First-principles data

KLiTe [P4/nmm] | HSEsol | net magnetic moment μ: 0.00 Bohr magnetons per atom
YPtP [P-6m2] | r2SCAN meta-GGA | mass per unit volume: 9.16 g/cm^3 | ΔE vs. competing phases: -87 meV atom⁻¹ | E_coh per atom: 5.91 eV per atom | DOS at the Fermi level: 0.36 per eV per atom
CdAs [P4_2/mnm, tetragonal], gap: HSE06, wavelength: 589, thickness: 500 | r2SCAN+rVV10 with independent particles and HSE06's gap | independent-particle electronic dielectric constant: 14.28
tetradymite-type Sb2Te2Se [R-3m, rhombohedral] | r2SCAN+rVV10 | ΔH_f: -0.20 eV per atom
Li3B2O4F [P2_1, monoclinic] | r2SCAN meta-GGA | ΔH_f: -2.66 eV per atom
K3MnH5 [I4/mcm, tetragonal] | r2SCAN meta-GGA | net magnetic moment μ: 0.00 Bohr magnetons per atom
Th2C [Pmmn] | r2SCAN meta-GGA | net magnetic moment μ: 0.00 Bohr magnetons per atom
NaCrF3 [Pnma, orthorhombic] | r2SCAN meta-GGA | mass per unit volume: 3.47 g/cm^3 | ΔE vs. competing phases: 84 meV atom⁻¹ | E_coh per atom: 4.25 eV per atom
CsRbS [P4/nmm, tetragonal] | G0W0 with the Bethe-Salpeter equation (from r2SCAN) | computed optical energy gap from BSE on top of G0W0: 3.50 eV | lowest direct excitonic transition energy from G₀W₀ and the Bethe–Salpeter equation: 3.50 eV | computed electron–hole binding energy counted in the optical gap E_opt: 0.39 eV
Pb2ZnWO6 [Cm] | r2SCAN+rVV10 | ΔH_f: -1.84 eV per atom
double perovskite LiBa2OsO6, compare: elements | DFT (PBE) | volume per atom (PBE): 13.58 Å^3/atom | GGA-PBE formation energy E_form: -2.063 eV per atom | largest atom-resolved magnetic moment from GGA-PBE: 0.26 Bohr magnetons [expt.: volume = 13.31 Å³/atom (diffraction)]
CsAgTe [P63/mmc] | r2SCAN+rVV10 | average volume per atom: 36.6 Å^3/atom
NaNi12B6 [R-3m, rhombohedral] | DFT (PBE) | average volume per atom: 10.2 Å^3/atom
BaSb2O6 [P-31m, trigonal] | r2SCAN+rVV10 | computed smallest valence-to-conduction band separation at the same k-point: 3.91 eV
CdIn2Te2Se2 [C2, monoclinic] | r2SCAN meta-GGA | net magnetic moment μ: 0.00 Bohr magnetons per atom
KLiS [P2_13, cubic] | r2SCAN meta-GGA | mass per unit volume: 1.82 g/cm^3 | ΔE vs. competing phases: 68 meV atom⁻¹ | E_coh per atom: 3.15 eV per atom